With hybrid DFT (HSE06), we obtain for RuNb<sub>3</sub> [Pm-3n, no. 223] (uniaxial [111] strain of -1%) an atomic volume of 16.7 Å³/atom.
Experimentally, Sr5Mn5O13 (P4/m) has a volume of 12.29 Å³/atom (293 K, diffraction). Calculations on Sr5Mn5O13 [P4/m] with DFT (r2SCAN) (remark: not the ground state) yield an atomic volume of 12.3 Å³/atom.
With hybrid DFT (HSE06), we obtain for PtSCl<sub>2</sub> [P-1, no. 2] (under biaxial strain of +2.4% in the (100) plane) a calculated band gap of 2.78 eV.
With hybrid DFT (HSE06), we obtain for Ta4IrMg3 [Pmmm] (on the lattice of Ta4IrZn3) a DOS within ~0.2 eV of E<sub>F</sub> of 0.383 states/eV per atom.
Measurements on Sb (R-3m) at ambient pressure find a density of 6.69 g/cm³ (300 K). Calculations on bcc antimony (pressure: 1 GPa) with DFT (r2SCAN) yield a lattice constant a of 3.755 Å, a volumetric mass density of 7.640 g cm⁻³, an average nearest-neighbor distance of 3.252 Å, a minimum distance from Sb to its nearest neighbors of 3.252 Å, a longest Sb–X distance (X = first-shell neighbor) of 3.252 Å and a ΔV/V of -1.447 %.
With DFT (LDA), we obtain for BeCdSeTe [P3m1] a calculated band gap of 1.10 eV.
Measurements on unstrained Ge (Fd-3m) find a highest zone-centre phonon of 301 cm⁻¹ (Raman spectroscopy). With DFT-PBEsol, we obtain for 4H-germanium [P6<sub>3</sub>/mmc, no. 194] (applied [0001]–[11-20] shear of +4.5%) (remark: without LO-TO splitting) a highest Γ-point phonon frequency of 287 cm-1.
With DFT-PBEsol, we obtain for Pd<sub>4</sub>Co<sub>4</sub>Mn [I4/mmm, no. 139] (in the MnCo<sub>4</sub>Ni<sub>4</sub> lattice) a transverse wave speed c<sub>T</sub> in a polycrystalline solid of 3.342 km/s and a θ<sub>D</sub> from the mean sound velocity of 509.0 K.
Calculations on NbTiZrSb [I4/mmm, no. 139] with PBEsol+DMFT yield a calculated band gap of 0.00 eV.
Calculations on Ta2WO8 [P1] (on the lattice of V2WO8) with hybrid DFT (HSE06) yield an onset of the high-absorption region (α ≥ 10/μm) of 4.199 eV, a R at 589 nm of 16.19 %, a n at 589 nm of 2.346, a k (589 nm) of 0.000, a n at 193 nm of 2.641 and a k (193 nm) of 1.479.
With DFT-PBEsol, we obtain for HgLi<sub>3</sub>Ir<sub>8</sub>Ge<sub>4</sub> [I4/mmm, no. 139] a C44 of 60.77 GPa, a Poisson's ratio ν<sub>H</sub> in the Hill approximation of 0.328, a polycrystalline longitudinal elastic wave velocity v<sub>l</sub> of 4.184 km/s, a transverse wave speed c<sub>T</sub> in a polycrystalline solid of 2.117 km/s and a θ<sub>D</sub> from the mean sound velocity of 295.1 K.
With hybrid DFT (HSE06), we obtain for Sc<sub>2</sub>CaTe<sub>4</sub> [I422, no. 97] an E<sub>form</sub> of -1.28 eV atom⁻¹.
With DFT-PBEsol, we obtain for Pd<sub>5</sub>FeSb [P4/mmm, no. 123] (uniaxial [110] strain of -2.25%) a mean transverse strain ε<sub>trans</sub> of 0.728 %.
With DFT-PBEsol, we obtain for Re<sub>2</sub>Y<sub>2</sub>CSi<sub>2</sub> [C2/m, no. 12] an E<sub>form</sub> of -0.67 eV atom⁻¹.
With DFT-PBEsol, we obtain for InPt<sub>5</sub>Ge [P4/mmm, no. 123] a C33 of 292.3 GPa, a C44 of 81.51 GPa, a Poisson's ratio ν<sub>H</sub> in the Hill approximation of 0.349, a polycrystalline longitudinal elastic wave velocity v<sub>l</sub> of 4.295 km/s, a transverse wave speed c<sub>T</sub> in a polycrystalline solid of 2.068 km/s and a θ<sub>D</sub> from the mean sound velocity of 274.1 K.
With DFT-PBEsol, we obtain for NiCu<sub>2</sub>Co<sub>2</sub> [P1, no. 1] a magnetization M of 0.74 μ_B/atom.